Computed values

* CuAg2Sn in C2/m: DFT (r2SCAN) cell volume per atom 17.3 Å3/atom
* Cd4SSe2Te in C2/m: DFT-PBEsol cell volume per atom 22.8 Å3/atom
* PtRhAl2 in Fm-3m: DFT-PBEsol cell volume per atom 13.7 Å3/atom
* KLi2P in R3m: hybrid DFT (HSE06) cell volume per atom 23.5 Å3/atom
* RuPtCuAl3 in I4/mmm: DFT-PBEsol cell volume per atom 13.3 Å3/atom
* wurtzite BeO, -1.5% biaxial strain in the (11-20) plane: DFT (LDA) cell volume per atom 6.6 Å3/atom; vs expt.: unstrained BeO (P63mc): volume = 6.90 Å³/atom (diffraction)
* Hf4PtZn in P4/mmm: DFT (r2SCAN) cell volume per atom 19.4 Å3/atom
* WAlO4 in Cmmm, +1% biaxial strain in the (001) plane: DFT (r2SCAN) cell volume per atom 10.0 Å3/atom; vs expt.: unstrained WAlO4 (C2/m): volume = 9.78 Å³/atom (diffraction)
* CsKNb2O6 in R3m: MACE-MPA-0 (machine-learned potential) cell volume per atom 14.8 Å3/atom
* AgCuTl2S4 in I-4: PET-OMAD-S (machine-learned potential) cell volume per atom 23.3 Å3/atom
* Rb3K3OTe2 in Fmm2: SevenNet-0 (machine-learned potential) cell volume per atom 36.5 Å3/atom
* In4AlP4Sb in R3m: vdW-DF3-opt1 cell volume per atom 26.2 Å3/atom
* Cu2ZnHfS4 in I-42m, +0.8% biaxial strain in the (001) plane: DFT-PBEsol cell volume per atom 19.3 Å3/atom
* Pt2CuZn in Cmmm: HSE12s cell volume per atom 13.9 Å3/atom
* Sn2Te2S in C2/m: vdW-DF2 cell volume per atom 33.5 Å3/atom
* InGaAl3P5 in R3m: r2SCAN+rVV10 cell volume per atom 21.3 Å3/atom
* Au2CdZn in P4/mmm: MACE-MPA-0 (machine-learned potential) cell volume per atom 17.8 Å3/atom
* Ga2AsSb in P3m1, at 8 GPa: r2SCAN+rVV10 cell volume per atom 23.0 Å3/atom
* MgCdSn2Sb4 in I-4: SCAN+rVV10 cell volume per atom 34.2 Å3/atom
* PdSe2 in Pa-3: DFT-PBEsol cell volume per atom 19.4 Å3/atom; vs expt.: PdSe2 (Pbca): volume = 21.20 Å³/atom (diffraction)
* Zr2N2O in I4/mmm: PBEsol+U cell volume per atom 17.6 Å3/atom
* Pb2H2O2ClBr in P3m1: hybrid DFT (HSE06) cell volume per atom 19.8 Å3/atom
* Sc2SeS in P63/mmc: PET-OMat-S (machine-learned potential) cell volume per atom 19.2 Å3/atom
* HfPb2GeO8 in Cmmm: DFT (r2SCAN) cell volume per atom 12.4 Å3/atom